{"compound": "La₂Zn₂BN₃", "space_group": "#44", "method": "DFT-r2SCAN", "calculated band gap [eV]": 0.00}
{"compound": "Cm₂ZrO₅", "space_group": "#15", "method": "DFT-HSE06", "calculated least direct gap [eV]": 4.01, "calculated band gap with spin-orbit coupling [eV]": 3.65}
{"compound": "Cs₂AgCu₂Fe₂TaSe₈", "space_group": "#3", "method": "DFT-r2SCAN", "magnetic moment [μB per atom]": 0.00}
{"compound": "InTaN", "space_group": "I4/mmm", "method": "DFT-r2SCAN", "volume [Å³ per atom]": 15.3}
{"compound": "Tc₄CN", "space_group": "#187", "method": "DFT-r2SCAN", "volume [Å³ per atom]": 11.2}
{"compound": "Ag2CdGeO4", "space_group": "C2/c", "method": "DFT-r2SCAN", "volume [Å³ per atom]": 13.3}
{"compound": "Ti2SnO5", "space_group": "Pbca", "method": "r2SCAN+rVV10", "calculated least direct gap [eV]": 1.46}
{"compound": "lithium vanadium oxide (LiV₂O₄)", "space_group": "#227", "method": "DFT-PBEsol", "largest atomic moment [μB]": 0.97, "magnetisation [T]": 0.00, "size of the spin polarisation at Fermi level [%]": 0.00, "lead of parallel spins over the best other order [meV per magnetic atom]": -19}
{"compound": "titanium oxide (Ti₂O₃)", "space_group": "#71", "experiment": "Ti2O3 (corundum, R-3c): band gap = 0.2 eV (optical conductivity)", "method": "DFT-HSE06", "calculated band gap [eV]": 0.00}
{"compound": "alpha-quartz SiO2", "space_group": "P3221", "experiment": "density = 2.655 g/cm³ (quartz, given as specific gravity); SiO2 (P42/mnm): optical gap = 8.75 eV (single crystal, 290 K, optical absorption threshold)", "method": "r2SCAN0", "calculated least direct gap [eV]": 9.33, "density [g/cm³]": 2.66, "energy above competing phases [meV/atom]": -396}
{"compound": "tungsten molybdenum nitride (WMo₂N₃)", "space_group": "#8", "method": "DFT-r2SCAN", "formation energy [eV per atom]": -0.52}
{"compound": "cobalt carbide (Co₃C)", "space_group": "#62", "method": "DFT-r2SCAN", "lead of the best altermagnetic order over the best other [meV per magnetic atom]": -80.4}
{"compound": "Ta-V-Pt compound TaVPt₆", "space_group": "#123", "system": "(001) surface plane", "method": "DFT-r2SCAN", "surface energy [J/m²]": 2.04}
{"compound": "YIn2N3", "space_group": "R3m", "method": "DFT-r2SCAN", "density [g/cm³]": 6.44, "cohesive energy [eV/atom]": 4.53}
{"compound": "Mg5MnV2O8", "space_group": "Pm", "method": "r2SCAN+U", "largest atomic moment [μB]": 4.20, "magnetisation [T]": 0.00, "lead of parallel spins over the best other order [meV per magnetic atom]": -159}
{"compound": "ordered Sb₂Se₂.₅S₀.₅", "space_group": "#2", "method": "r2SCAN+rVV10", "magnetic moment [μB per atom]": 0.00}
{"compound": "MnFe2Ge2", "space_group": "Pmma", "method": "DFT-r2SCAN", "volume [Å³ per atom]": 14.1}
{"compound": "La-Mo-Ga compound LaMoGa", "space_group": "#63", "method": "DFT-r2SCAN", "remark": "the magnetic order is undecided", "largest atomic moment [μB]": 0.14, "magnetisation [T]": 0.02, "size of the spin polarisation at Fermi level [%]": 23}
{"compound": "Mn-Cu compound Mn₃Cu₂", "space_group": "#139", "system": "(110) surface plane", "method": "DFT-r2SCAN", "work function [eV]": 4.80}
{"compound": "GeAs₂S₅", "space_group": "#194", "method": "r2SCAN+rVV10", "density [g/cm³]": 3.94, "energy above competing phases [meV/atom]": 141, "cohesive energy [eV/atom]": 3.31, "states at Fermi level [per eV per atom]": 0.10}
{"compound": "ScVAsSe2", "space_group": "R3m", "method": "r2SCAN+rVV10", "remark": "the magnetic order is undecided", "largest atomic moment [μB]": 1.47, "magnetisation [T]": 0.00, "size of the spin polarisation at Fermi level [%]": 0.00}
{"compound": "ZrGe7", "space_group": "Pmma", "method": "DFT-r2SCAN", "magnetic moment [μB per atom]": 0.00}
{"compound": "magnesium cobalt nitride (MgCoN)", "space_group": "#131", "method": "DFT-PBEsol", "remark": "the magnetic order is undecided", "magnetic moment [μB per atom]": 0.00}
{"compound": "YBe4Al", "space_group": "F-43m", "system": "(100) surface", "method": "DFT-r2SCAN", "work function [eV]": 4.06}